First-principles data

Fe6RhAs (I4/mmm) by r²SCAN → density 8.36 g/cm³, energy above competing phases 110 meV/atom, cohesive energy 4.58 eV/atom, states at Fermi level 0.43 per eV per atom
KSr2GdS4 (I4/mmm) by r²SCAN → calculated least direct gap 2.56 eV
PtVO4 (I41md), element: V by PBEsol+U+V → mean U by linear response 7.00 eV, mean V to the ligands by linear response 1.37 eV, d share of the valence-band top by PBEsol+U+V 19 %
monoclinic InNaCl2F2 (P2/c, monoclinic) by r2SCAN+rVV10 → energy of formation -2.27 eV/atom
monoclinic Bi2Ir (C2/m, monoclinic) by r²SCAN → net moment 0.00 μB/atom
trigonal magnesium antimonate (P-31m, trigonal) by r²SCAN → density 5.75 g/cm³, energy above competing phases 72 meV/atom, cohesive energy 4.53 eV/atom; vs experiment: MgSb2O6 (byströmite, P42/mnm): density 5.99 g/cm³ (calculated from X-ray cell)
Ba2Ir2Pt2B (Imm2) by r²SCAN → shear modulus 26 GPa, Young's modulus 73 GPa
LuB2C2 (Pbam), no spin by r²SCAN → energy of formation -0.51 eV/atom
tetragonal lithium pyrosilicate (P-421m, tetragonal) by r2SCAN+rVV10 → density 2.46 g/cm³, energy above competing phases 17 meV/atom, cohesive energy 5.26 eV/atom
RbTlTe2 (I-4m2) by r²SCAN → density 5.70 g/cm³, energy above competing phases 51 meV/atom, cohesive energy 2.47 eV/atom
orthorhombic CuAgB2S4 (P2221, orthorhombic) by HSEsol → volume 14.8 Å³/atom
orthorhombic Bi2ZnK4 (C2221, orthorhombic) by r2SCAN+rVV10 → energy of formation -0.47 eV/atom
BaMgMnBi2 (P-3m1) by r²SCAN → net moment 0.00 μB/atom
tetragonal TlMnAs (P4/nmm, tetragonal) by r²SCAN → volume 24.5 Å³/atom
orthorhombic LiCl·H2O (Cmcm, orthorhombic) by r2SCAN+rVV10 → density 1.86 g/cm³, energy above competing phases -6 meV/atom, cohesive energy 3.61 eV/atom; vs experiment: LiCl(H2O) (tetragonal): density 1.78 g/cm³
RbLuO2 (P63/mmc) by r2SCANh → calculated least direct gap 5.02 eV, density 7.51 g/cm³; vs experiment: RbLuO2 (R-3m): density 7.6 g/cm³
rhombohedral Au3Rb3Sb2 (R-3m, rhombohedral) by HSEsol → calculated band gap 1.53 eV
orthorhombic CuSrN (Pmmm, orthorhombic) by r²SCAN → calculated band gap 0.00 eV
AgCa2SbSe4 (Cmmm) by r2SCAN+rVV10 → volume 24.8 Å³/atom
monoclinic GaLi2BO4 (Pc, monoclinic) by r²SCAN → energy of formation -2.38 eV/atom
cubic chromium(III) fluoride (Fd-3m, cubic) by r²SCAN → net moment 0.00 μB/atom
double perovskite OsCrCa2O6 by r2SCAN+U → density 6.23 g/cm³, energy above competing phases -39 meV/atom
triclinic potassium pyrosulfate (P1, triclinic) by GGA-PBE → volume 17.7 Å³/atom; vs experiment: K2S2O7 (C2/c): volume 14.95 Å³/atom (diffraction)
monoclinic ordered K0.5Li0.5OsO3 (C2/m, monoclinic) by r²SCAN → density 6.21 g/cm³, energy above competing phases 41 meV/atom, cohesive energy 5.03 eV/atom
monoclinic lithium manganese silicate (P21, monoclinic) by r2SCANh → band gap by r2SCANh 4.30 eV, excess of the least direct gap over the band gap by r2SCANh 0.11 eV
tetragonal TlLi2CsCl4 (P4/mcc, tetragonal) by r2SCAN+rVV10 → calculated least direct gap 3.72 eV
KCuGaF6 (P4/nmm) by r²SCAN → energy of formation -2.59 eV/atom
rhombohedral CdIr3Ba2 (R-3m, rhombohedral) by r²SCAN → density 12.36 g/cm³, cohesive energy 4.53 eV/atom, states at Fermi level 0.77 per eV per atom
HfNi2ZnAl4 (I4/mmm) by r²SCAN → net moment 0.00 μB/atom
rhombohedral Ni6Co11Ca2 (R-3m, rhombohedral) by r²SCAN → largest atomic moment 2.00 μB, magnetisation 1.12 T, size of the spin polarisation at Fermi level 68 %, lead of parallel spins over the best other order 79 meV per magnetic atom
double perovskite FeAgCs2Br6 by HSE → net moment 0.00 μB/atom
trigonal Mo2GaRbO8 (P-3, trigonal) by r²SCAN → volume 16.7 Å³/atom